Calculated properties

SCAN run on AlIn2Se2S, atomically thin sheet (remark: doubtful: it includes the strain energy of another functional's geometry) finished: mixing energy relative to isostructural In3Se2S and Al3Se2S sheets = -5.259 meV per atom
PBE+D3(BJ) run on WSSe (R3m, no. 160) finished: volume = 18.6 Å³/atom
DFT-PBE run on CoNiGeSi (Pmn21, no. 31) finished: lattice parameter along the a axis = 3.259 Å, unit cell dimension b = 5.304 Å, unit-cell edge length c = 5.868 Å, mass density = 7.151 g/cm3, mean NN distance = 2.306 Å, smallest interatomic separation = 2.260 Å
DFT-PBEsol run on HfTi3O8 (C2/m), Ga substituting for Ti (site 2 of 2), 16.7% Ga finished: calculated largest Eg near the Fermi energy = 1.914 eV, calculated electronic gap between occupied and empty levels = 0.000 eV
DFT (LDA) run on ordered GeS0.25Te0.5Se0.25, atomically thin sheet (remark: doubtful: it includes the strain energy of another functional's geometry) finished: mixing energy relative to isostructural Ge4SSe3 and Ge4STe3 sheets = 2.499 meV per atom
DFT-PBEsol run on GeSi3 (P3m1), Ga substituting for Si (site 9 of 9), 11.1% Ga (remark: doubtful) finished: average distance from the dopant site to its 4 nearest neighbors = 2.445 Å, volume change per atom = 1.391 %
DFT-r2SCAN run on BaCd2P2 (P-3m1) finished: volume = 25.8 Å³/atom
PET-MAD-S 1.6+D3(BJ) (machine-learned potential) run on 4H-Ge (P63/mmc, no. 194) finished: volume = 22.7 Å³/atom; vs experiment: Ge (Fd-3m): volume = 22.64 Å³/atom (298 K, diffraction)